Simulation summary

orthorhombic BCo (Pnma, No. 62) | HSE06 | cell volume per atom: 7 Å³ per atom; vs experiment: volume = 7.86 Å³/atom (diffraction)
monoclinic Li3O3PS (Cm, No. 8) | r2SCAN | cell volume per atom: 12 Å³ per atom
monoclinic Ni2Pb3SnZn (Cm, No. 8) | MACE-MPA-0 (machine-learned potential) | cell volume per atom: 22 Å³ per atom
orthorhombic Ga2InN6Sc3 (Amm2, No. 38) | PBEsol | cell volume per atom: 13 Å³ per atom
Mg3Tl4Al2 (C2/m) | WC | cell volume per atom: 23 Å³ per atom
tetragonal AlAu2Y3 (P4/mmm, No. 123) | PET-MAD-S 1.6 (machine-learned potential) | cell volume per atom: 23 Å³ per atom
monoclinic MgPb3S8Sn3Zn (Cm, No. 8) | PET-MAD-S 1.6 (machine-learned potential) | cell volume per atom: 24 Å³ per atom
orthorhombic CSi (Amm2, No. 38) | PBEsol | cell volume per atom: 11 Å³ per atom; vs experiment: CSi (R3m): volume = 10.33 Å³/atom (diffraction)
SnGe2SiSe8 (P2) | PET-OMat-S (machine-learned potential) | cell volume per atom: 31 Å³ per atom
CaB2C2 (I4/mcm) | PET-OMat-S (machine-learned potential) | cell volume per atom: 11 Å³ per atom
Sc8C2BiPb3 (Amm2) | PBEsol (remark: doubtful: it relaxed to a cell whose proportions differ from the given one's by over 8%) | cell volume per atom: 21 Å³ per atom
orthorhombic BiSc5Se4 (Immm, No. 71) | SevenNet-0 (machine-learned potential) | cell volume per atom: 22 Å³ per atom
tetragonal Cu5Pt2Rh (I4/mmm, No. 139) | r2SCAN | cell volume per atom: 13 Å³ per atom
tetragonal Cu2LuSi2 (I4/mmm, No. 139) | SevenNet-l3i5 (machine-learned potential) | cell volume per atom: 15 Å³ per atom
rhombohedral AgInSeTe (R3m, No. 160) | PBEsol | cell volume per atom: 30 Å³ per atom
MnCo2Se6 (C2/m) | LDA | cell volume per atom: 17 Å³ per atom
tetragonal PdRuSn2Ta2 (I-42d, No. 122) | r²SCAN+rVV10 | cell volume per atom: 20 Å³ per atom
monoclinic Hg2Mg2SeTe3 (Pm, No. 6) | BLYP+D3 | cell volume per atom: 33 Å³ per atom
InSiO3 (P-31m) | PBEsol | cell volume per atom: 14 Å³ per atom
CoAlO4 (Cmmm) | r²SCAN+rVV10 | cell volume per atom: 9 Å³ per atom
cubic AlCr2Fe (F-43m, No. 216) | r2SCAN (remark: doubtful) | cell volume per atom: 13 Å³ per atom
trigonal In3Ir2 (P-3m1, No. 164) | MACE-MPA-0 (machine-learned potential) | cell volume per atom: 20 Å³ per atom
CoAgCu4 (P4mm) | EAM (force field) | cell volume per atom: 13 Å³ per atom
PtBiAs (P213) | PBEsol | cell volume per atom: 21 Å³ per atom